Simulation summary

compound, symmetry, system, method, remark, result, measured
pyrite-type silicon diphosphide, -, -, revPBE, -, formation energy -0.10 eV atom⁻¹, -
rock-salt ytterbium(II) selenide, "Fm-3m, #225", -, r2SCANh, -, formation energy -2.33 eV atom⁻¹, "formation enthalpy = -443.9 kJ/mol (298 K, mean of second and third law, EuSe thermal functions used, Knudsen weight loss)"
Fe2As, P4/nmm, -, r2SCAN+D4, -, lattice parameter a 3.811 Å; unit-cell parameter c 5.704 Å, "a = 3.63, c = 5.98 Å (C38)"
KBaB5O9, P21/c, -, revPBE+D3, -, volume per atom 12.6 Å³ per atom, "volume = 12.29 Å³/atom (296 K, diffraction)"
CrB, Cmcm, -, r²SCAN, -, cohesive energy 5.24 eV atom⁻¹, -
dipotassium tetraborate, "P-1, #2", -, rev-vdW-DF2, -, formation energy -2.51 eV atom⁻¹, "K2B4O7 (phase not stated): formation enthalpy = -796.9 kcal/mol, or -2.658 eV/atom (polycrystal, 298 K, solution calorimetry)"
AgK2S4V, "Fddd, #70", geometry optimized at the r²SCAN+rVV10 level, DD-RSH-CAM with spin-orbit coupling, -, calculated band gap E_g 3.28 eV, -
antifluorite rubidium(I) oxide, -, -, rVV10, -, volume per atom 26.1 Å³ per atom, volume = 25.52 Å³/atom (diffraction)
GdH2NO5, "P21, #4", -, optB86b-vdW, -, formation energy -1.61 eV atom⁻¹, -
β-lithium metagallate, -, -, HSE06+D3, -, static dielectric constant κ 6.4, static permittivity = 8.5 (for longitudinal-wave transducer element)
columbite manganese(II) niobate, -, -, r2SCAN+rVV10, -, cohesive energy 6.59 eV atom⁻¹, -
pyrochlore ytterbium dititanate, -, -, revTPSS, -, net spin moment 0.18 μ_B/atom, -
C2GeTi3 MAX phase, -, -, SCAN, -, elastic stiffness coefficient c33 355 GPa; elastic stiffness coefficient c44 144 GPa; elastic stiffness coefficient c66 143 GPa, -
spinel zinc thiochromite, -, -, GGA-PBE, the highest polar mode's, zone-center transverse-optic mode frequency ω_TO 360 cm-1, -
AsI3, R-3, -, r²SCAN, -, formation energy -0.21 eV atom⁻¹, formation enthalpy = -57.32 kJ/mol (298 K)
alpha-ThSi2-type lanthanum disilicide, -, -, BLYP, -, volume per atom 23.3 Å³ per atom, -
copper(I) chromite, "R-3m, #166", -, "PBEsol, harmonic, on the crystal relaxed again in that", without LO-TO splitting, ω_max(Γ) 686 cm-1, "highest zone-centre phonon = 702.7 cm⁻¹ (3-layer polytype, powder, Raman)"
CaCuP2O7, P21/c, -, PBE0, -, formation energy -2.36 eV atom⁻¹, -
dilithium metasilicate, "Cmc21, #36", -, LAK, -, volume per atom 9.8 Å³ per atom, "volume = 9.83 Å³/atom (298 K, diffraction)"
A15 GaMo3, -, -, PBE0, -, lattice parameter a 4.916 Å, a = 4.943 Å (β-W type)
dicobalt silicate, "Pnma, #62", -, r2SCANh, -, Θ_D 569 K, "Debye temperature = 548 K (single crystal, from elastic constants, mean sound speed from measured single-crystal elastic constants)"
AlB2-type zirconium boride, "P6/mmm, #191", -, BEEF-vdW, -, formation energy -1.02 eV atom⁻¹, "formation enthalpy = -78 kcal/mol (C32, 298 K)"
B2Co3Y, "P6/mmm, #191", -, GGA-PBEsol, -, formation energy -0.56 eV atom⁻¹, -
Rh2O3, R-3c, -, vdW-DF-cx, -, lattice parameter a 5.134 Å; unit-cell parameter c 13.816 Å, "a = 5.11, c = 13.83 Å (D5_1 type (corundum))"